{"formula": "hexagonal CaZnGe", "sg": "P6_3mc, No. 186", "case": "pressure: 0.5 GPa", "xc": "SevenNet-l3i5 (machine-learned potential)", "remark": "doubtful: it relaxed to a cell whose proportions differ from the given one's by over 8%; without LO-TO splitting", "ω_max(Γ) [cm-1]": 229}
{"formula": "rhombohedral Sc2SeP", "sg": "R3m, No. 160", "xc": "r²SCAN", "in-plane ρλ product [10⁻¹⁶ Ω m²]": 13.89, "ρ0λ along c [10⁻¹⁶ Ω m²]": 85.77}
{"formula": "PdGe", "sg": "P4/nmm", "lab value": "PdGe (Pnma): volume = 15.75 Å³/atom (diffraction)", "xc": "GGA-PBEsol", "V/N [Å³ per atom]": 15}
{"formula": "tetragonal LaTiZnGe2", "sg": "I-4m2, No. 119", "xc": "GGA-PBEsol", "V/N [Å³ per atom]": 20}
{"formula": "tetragonal NiAuIn4", "sg": "P4/mmm, No. 123", "xc": "r²SCAN", "density ρ [g/cm³]": 9.181, "nearest-neighbor distance averaged over all atoms [Å]": 2.713, "mean nearest-neighbour (NN) distance of gold for a coordination number of 8 [Å]": 2.834, "mean nearest-neighbour (NN) distance of nickel for a coordination number of 8 [Å]": 2.689}
{"formula": "Pt2CdGa2", "sg": "P-3m1", "xc": "PET-OMat-S (machine-learned potential)", "V/N [Å³ per atom]": 18}
{"formula": "tetragonal LaTi2Zn", "sg": "P4mm, No. 99", "xc": "GGA-PBEsol", "elastic stiffness constant C13 [GPa]": 68.72, "elastic stiffness constant C33 [GPa]": 110.8, "elastic stiffness constant C44 [GPa]": 46.41, "directionally averaged bare plasma frequency [eV]": 4.269, "ωp (basal plane) [eV]": 4.628, "c-axis Drude plasma frequency [eV]": 3.439}
{"formula": "Sr4SeTeS2", "sg": "Cmmm", "xc": "r²SCAN", "harmonic mean of the directional hole effective masses [mₑ]": 0.483, "ω_max(Γ) of the simulation cell [cm-1]": 200.0, "mixing enthalpy with respect to Cmmm Sr4SeTe3 and Cmmm Sr4SeS3 [meV per atom]": 49.19}
{"formula": "pseudowollastonite-type SrSiO3", "case": "biaxially strained by -1.6% in the (100) plane", "xc": "HSE", "remark": "without LO-TO splitting", "ω_max(Γ) [cm-1]": 1170}
{"formula": "trigonal ordered PbSi0.5Ge1.5", "sg": "P3m1, No. 156", "xc": "LDA", "density of states N(E) averaged over approximately EF ± 0.2 eV [states/eV per atom]": 0.142}
{"formula": "Al3InN2PAs", "sg": "Pmm2", "xc": "MACE-MPA-0 (machine-learned potential)", "remark": "doubtful: it relaxed to a cell whose proportions differ from the given one's by over 8%", "V/N [Å³ per atom]": 16}
{"formula": "tetragonal AuAg2In", "sg": "I-4m2, No. 119", "xc": "r²SCAN", "V/N [Å³ per atom]": 18}
{"formula": "BeCdO2", "sg": "P-4m2", "xc": "GGA-PBEsol", "remark": "doubtful", "direction-averaged optical dielectric constant": 5.298, "long-wavelength refractive index n∞ averaged over polarisation directions": 2.302}
{"formula": "trigonal Ca2MgSe3", "sg": "P-3m1, No. 164", "case": "at the lattice parameters of Ca2MgS3", "xc": "M08-HX", "calculated minimum direct band gap [eV]": 6.193}
{"formula": "Cu2TiS3", "sg": "C2/m", "xc": "HSE", "formation energy per atom [eV atom⁻¹]": -0.9}
{"formula": "tetragonal MoSnS4", "sg": "I-4, No. 82", "xc": "HSE", "calculated band gap [eV]": 0.3}